Calculations on Bi2STeCl2 [P3m1] (uniaxially strained by -1% along [0001]) with r²SCAN+D3(BJ) yield a ΔE vs. the undeformed cell of 0.193 meV per atom and a σ (uniaxial, tension positive) of -0.199 GPa. Calculations on BaPdZn2In [Imm2] (at 2 gigapascals) with r²SCAN yield a lattice parameter a of 4.686 Å, a lattice constant b of 4.645 Å, a lattice constant c of 10.43 Å, a mass per unit volume of 7.162 g/cm3, a nearest-neighbor distance averaged over all atoms of 2.754 Å and a mean distance between the indium site and the 5 closest atoms of 2.717 Å. Calculations on TiCuAl [P4/nmm] (fixed VCuAl cell) with AM05 yield a D(E) averaged from about 0.2 eV below to about 0.2 eV above EF of 0.806 states/eV per atom. With N12, we obtain for Fe2Sb [P4/nmm] a D(E) averaged from about 0.4 eV below to about 0.4 eV above EF of 1.002 states/eV per atom, a spin polarisation in the vicinity of the Fermi level of -25.34 % and a maximum atom-resolved spin moment of 2.077 μ_B. Calculations on Ba2ZnO2Br2 [C2/m] with HSE yield a calculated minimum vertical band gap of 5.190 eV, a Hill-averaged shear modulus GH of 16.23 GPa, a Young's modulus (Voigt–Reuss–Hill average) of 42.06 GPa, a polycrystalline Poisson's ratio ν (Hill average) of 0.296, an aggregate compressional wave velocity VP of 3.352 km s⁻¹ and an aggregate shear-wave velocity VS of 1.804 km s⁻¹. Calculations on HgZn5S4Te2 [R3] with LDA yield a calculated band gap of 0.38 eV. Calculations on SnSi5C6 [C222] with HSE yield a calculated minimum vertical band gap of 2.356 eV. Calculations on Hf5Cd [P4/mmm] (uniaxially strained by +2% along [100]) with TM yield a D(E) averaged from about 0.2 eV below to about 0.2 eV above EF of 1.164 states/eV per atom, a ΔE vs. the undeformed cell of 3.092 meV per atom and a σ (uniaxial, tension positive) of 2.230 GPa. Calculations on K2NaInI4 [P2/m] (+1.5% uniaxial strain along [010], other dimensions held) with r²SCAN yield a ΔE vs. the undeformed cell of 0.635 meV per atom and a σ (uniaxial, tension positive) of 0.318 GPa. With LDA (VWN), we obtain for CsLi2P [R-3m] a mh* (harmonic average over directions) of 0.429 m_e. Calculations on CaAlGaPo4 [I222] with TM (remark: doubtful: the gap is so narrow that the bands may be crossed or inverted) yield a calculated band gap of 0.02 eV. With DD-r²SCANH, we obtain for YBiO4 [C2/c] (fixed LaBiO4 cell) a calculated band gap of 2.41 eV. With r²SCAN, we obtain for WMoNiAl [F-43m] a mass per unit volume of 10.71 g/cm3, a nearest-neighbor distance averaged over all atoms of 2.640 Å, a lattice parameter a of 6.097 Å and a mean distance between the tungsten site and the 8 closest atoms of 2.640 Å. With TM, we obtain for LuScB4 [Pmmm] an atomic volume of 10.4 Å³ per atom. Calculations on BaSr2In4O9 [R32] with LDA yield a calculated band gap of 1.61 eV. Calculations on CdGa4P4Te [R3m] with PET-OMat-S+D3(BJ) (machine-learned potential) yield a B0 of 70 GPa. With r²SCAN, we obtain for BaZrAsPO8 [Cm] (biaxial ε∥ = -1.6%, (001) plane) a ΔE vs. the undeformed cell of 3.073 meV per atom and an average in-plane stress (tensile positive) of -2.000 GPa. With evGW0@r²SCAN, we obtain for zinc telluride [P6422] (uniaxially strained by -1.6% along [1-100]) a calculated minimum vertical band gap of 1.615 eV. In the lab, unstrained ZnTe (F-43m) shows a band gap of 2.26 eV (bulk). Calculations on CaZn4Si3 [P4/mmm] with AM05 yield a D(E) averaged from about 0.2 eV below to about 0.2 eV above EF of 0.212 states/eV per atom. With GGA-PBEsol, we obtain for HfSiGe2O8 [C2/m] an aggregate shear-wave velocity VS of 4.373 km s⁻¹ and an elastic-constant Debye temperature TD of 678.7 K. Calculations on Zr2CN [Pmma] with rev-vdW-DF2 yield an atomic volume of 12.5 Å³ per atom. With PET-MAD-S 1.6 (machine-learned potential), we obtain for CdHg3STe3 [R3m] a B0 of 42 GPa. With GGA-PBEsol, we obtain for chalcostibite copper antimony disulphide an atomic volume of 20.0 Å³ per atom. Experimentally, it has a volume of 20.70 Å³/atom (diffraction). With rSCAN, we obtain for MnPd2Ga [Fm-3m] (remark: doubtful: it includes the strain energy of another functional's geometry) an E_form of -0.61 eV per atom. Experimentally, it has a formation enthalpy of -218 kJ/mol (L21). Calculations on CsLiTe [P-6m2] with GGA-PBEsol yield an elastic stiffness constant C33 of 31.46 GPa, an elastic stiffness constant C44 of 9.96 GPa, a polycrystalline Poisson's ratio ν (Hill average) of 0.240, an aggregate compressional wave velocity VP of 2.840 km s⁻¹, an aggregate shear-wave velocity VS of 1.661 km s⁻¹ and an elastic-constant Debye temperature TD of 166.1 K. Calculations on Sc2YAlO6 [R-3] with GGA-PBEsol yield an elastic stiffness constant C33 of 232.2 GPa, an elastic stiffness constant C44 of 59.43 GPa, a polycrystalline Poisson's ratio ν (Hill average) of 0.273, an aggregate compressional wave velocity VP of 7.899 km s⁻¹, an aggregate shear-wave velocity VS of 4.411 km s⁻¹ and an elastic-constant Debye temperature TD of 644.7 K. Calculations on actinium sesquioxide [P-3m1] (at 16 gigapascals) with r²SCAN yield a calculated band gap of 4.19 eV. With PBE0, we obtain for SrCa2P2 [P-3m1] a max. Γ phonon freq. (computed cell) of 273.2 cm^-1. Calculations on Ti3Nb2AlRu6 [C2/m] with GAM yield an atomic volume of 14.8 Å³ per atom. Calculations on LiTlZrF6 [P312] (biaxial ε∥ = +1.5%, (0001) plane) with r²SCAN (remark: without LO-TO splitting) yield a highest phonon wavenumber at q = 0 (without LO–TO splitting) of 571 cm^-1. Calculations on SrCaPBr [R3m] with GGA-PBEsol yield an E_form of -1.63 eV per atom. Calculations on SrAu2Sn [R-3m] with r²SCAN yield an E_form of -0.59 eV per atom.